Calculated properties

Formula, Symmetry, Case, Method, Remark, net spin moment [μB/atom], lab value
Co2 Ni1 Sn2, P6̄m2, -, r²SCAN, not the ground state, 0.55, -
Bi2 Br1 O4 Tm1, P4/mmm, "+1.5% equibiaxial strain in (001), other strain components zero", HISS, -, 0.25, -
Co1 Mo3, Immm, -0.5% strain applied along the [001] axis, LDA, -, 0.25, -
Co3 Ga2 In1 Sc6, Cmmm, -, r²SCAN, -, 0.23, -
Fe2 Ni1 Si1, Imm2, -, GGA-PBEsol, -, 1.12, "Fe2 Ni1 Si1 (inverse Heusler, Hg2CuTi type, F-43m): saturation moment per atom 1.025 μB (SQUID magnetometry)"
Ca1 Co1 O6 Pt1, P312, keeping the CaIrPtO₆ lattice, optB88-vdW, -, 0.33, -
Co1 Ni5, P4/mmm, -1.6% strain applied along the [110] axis, GGA-PBEsol, -, 0.79, -
MoCu3, Pm-3m, on the lattice of MoZn3, r²SCAN, -, 0.60, -
Co1 Ni4 Pd1, P3m1, +2.4% axial strain along [112̄0] at fixed cross-section, SCAN+rVV10, -, 0.86, -
chromium(II) diphosphate, C2/m, -, rev-vdW-DF2+U, not the ground state, 0.73, -
Sn1 Te2 Ti6, P6̄2m, -, PBEsol+SOC, -, 0.10, -
Ir2CoGa, P4/mmm, -, PBEsol+SOC, not the ground state, 0.35, -
Ca1 O4 Ru1, I4₁/a, (001) in-plane biaxial strain of +1%, r²SCAN, -, 0.00, -
Ag1 Fe2 Ni3, P4/mmm, -, PBEsol+SOC, -, 1.14, -
Co3 Fe4 Ni1, Im3̄m, -, HSE, -, 2.54, -
Co5 Cu1, P6̄2m, -, optB88-vdW, -, 1.32, -
I4 Mn1 Rb2, I4/mmm, (001) in-plane biaxial strain of -0.75%, GGA-PBEsol, -, 0.00, -
L10 iron platinum, P4/mmm, -, r²SCAN, -, 1.77, net moment 1.7 μB/atom
Co1 Ga1 Mg1, I4mm, keeping the MgRuGa lattice, HISS, -, 0.57, -
iron(III) tantalate, I4̄m2, (001) in-plane biaxial strain of -2.4%, r²SCAN, -, 0.00, -
BaSrFe2C6, Fm-3m, on the lattice of BaSrFe2O6, PBEsol+SOC, -, 0.44, -
Al2 Mo1 Pt3, P4/mmm, keeping the MoRu₃Al₂ lattice, LDA, -, 0.00, -
Al1 Fe1 Mn1, P4/nmm, -, HSE, -, 2.24, -
Co4 Si1, I4/m, -1.5% strain applied along the [001] axis, HSE, -, 1.38, -
Fe1 Nb1 O6 Pb2, P4/mmm, -, PBEsol+U, -, 0.50, -
Cu1 Fe1 Ni2, P4/mmm, keeping the FePd₂Cu lattice, HSE, -, 1.21, -
FeCo2Ga3, P4/mmm, -, AM05, -, 0.03, -
Ba2EuCaMg2, I4/mmm, -, r²SCAN, not the ground state, 1.29, -
Co1 Fe1 Si2, C2/m, -, GGA-PBEsol, -, 0.23, -
F6 Mo1 Sr1, P312, -, mBJ, -, 0.25, -
Co2 P2 Y1, Fmmm, -, PBEsol+SOC, -, 0.26, -
LaTi3, Cmmm, on the lattice of LaSc3, HSE, -, 1.54, -